Calculated properties

## Zn3SeTe2 [P3m1]
Stillinger-Weber (force field) results
volume per atom: 26.5 Å³/atom

## In8WSSe6 [P3m1]
rVV10 results
volume per atom: 29.4 Å³/atom

## MoIrGe2 [P21]
r²SCAN results
volume per atom: 15.2 Å³/atom

## SnSSe [Cm], (001) plane strained biaxially by +1%
r²SCAN+D3(BJ) results
volume per atom: 25.0 Å³/atom

## SrZrO2Te [P4/mmm]
LDA results
volume per atom: 20.2 Å³/atom

## titanium mononitride (TiN), (001) plane strained biaxially by -1.5%
PET-MAD-S 1.6 (machine-learned potential) results
volume per atom: 9.3 Å³/atom
lab value: unstrained TiN (Fm-3m): volume 9.51 Å³/atom (diffraction)

## In3GaN4 [Pm], +0.8% uniaxial strain along [010]
GFN1-xTB (tight binding) results
volume per atom: 16.2 Å³/atom

## ordered Hf0.5Zr0.25Ti0.25O2 [I-4], (100) plane strained biaxially by -1.2%
PBEsol results
volume per atom: 10.6 Å³/atom

## ordered Cd0.5Zn0.5Se0.5Te0.5 [I-4m2]
Stillinger-Weber (force field) results
volume per atom: 28.0 Å³/atom

## PbCdSTe [R3m]
PBE results
volume per atom: 27.7 Å³/atom

## NbTiSi2 [Cmmm]
WC results
volume per atom: 15.0 Å³/atom

## BiInS3 [P21/m]
PBEsol results
volume per atom: 24.8 Å³/atom

## SrPbSn2O6 [I-42m]
SevenNet-0 (machine-learned potential) results
volume per atom: 13.9 Å³/atom

## ordered Hf0.25Zr0.75Se2 [P-4m2], at 1 GPa
r²SCAN results
volume per atom: 23.7 Å³/atom

## CsCl-type RuZr
rev-vdW-DF2 results
volume per atom: 17.4 Å³/atom
lab value: volume 17.16 Å³/atom (diffraction)

## AuAg2In [Fm-3m], at 6 GPa
MACE-MPA-0 (machine-learned potential) results
volume per atom: 17.9 Å³/atom

## monoclinic dirubidium molybdate, +2.25% uniaxial strain parallel to [100]
PBEsol results
volume per atom: 20.0 Å³/atom
lab value: unstrained Rb2MoO4 (C2/m): volume 20.24 Å³/atom (diffraction)

## beta-trisilicon tetranitride, +1.5% uniaxial strain parallel to [0001]
PET-OMAD-S+D3(BJ) (machine-learned potential) results
volume per atom: 10.4 Å³/atom
lab value: unstrained Si3N4 (P63/m): volume 10.40 Å³/atom (295 K, diffraction)

## eta-AuSn4 [Ccce], (001) plane strained biaxially by -0.5%
r²SCAN results
volume per atom: 25.4 Å³/atom
lab value: unstrained AuSn4 (Aea2): volume 24.84 Å³/atom (diffraction)

## ordered NaBr0.75Cl0.25 [Pm-3m], at 1.5 GPa
BLYP results
volume per atom: 26.0 Å³/atom

## AlTaNbMo3 [Cmm2]
LDA results
volume per atom: 15.6 Å³/atom

## skutterudite cobalt triantimonide
MACE-MPA-0 (machine-learned potential) results
volume per atom: 23.8 Å³/atom
lab value: volume 23.05 Å³/atom (diffraction)

## CdSnO2 [P4/nmm], at 2 GPa
optB88-vdW results
volume per atom: 16.5 Å³/atom

## monoclinic Cu6Sn5, (001) plane strained biaxially by +1.5%
MACE-MPA-0 (machine-learned potential) results
volume per atom: 18.6 Å³/atom
lab value: unstrained Cu6Sn5 (C2/c): volume 17.78 Å³/atom (diffraction)